{"formula": "gamma-Ge₃N₄", "sg": "Fd3̄m, #227", "xc": "revTPSS", "elastic constant C33 [GPa]": 374, "elastic constant C44 [GPa]": 218, "elastic constant C66 [GPa]": 218}
{"formula": "rock-salt SnTe", "sg": "Fm3̄m, #225", "measured": "shear modulus = 20.8 GPa (isotropic average of measured elastic constants), Young's modulus = 51.2 GPa (ultrasonic pulse echo), Poisson's ratio = 0.3 (ultrasonic pulse echo), C11 = 109.3 GPa (298 K), C12 = 7.5 GPa (298 K)", "xc": "r2SCAN0", "isotropic shear modulus [GPa]": 32.5, "isotropic Young's modulus [GPa]": 79.1, "isotropic Poisson's ratio": 0.217, "elastic constant C11 [GPa]": 133, "elastic constant C12 [GPa]": 3.2, "elastic constant C13 [GPa]": 3.2}
{"formula": "wolframite-type MnMoO₄", "measured": "MnMoO4 (C2/m): refractive index = 2.11 (mean index, strongly birefringent)", "xc": "PBEsol", "remark": "of the electrons alone, at long wavelengths", "refractive index": 4.50, "birefringence": 1.19}
{"formula": "Bi₂O₅Sr₂", "sg": "Pnma, #62", "xc": "r2SCAN0", "computed band gap [eV]": 4.21}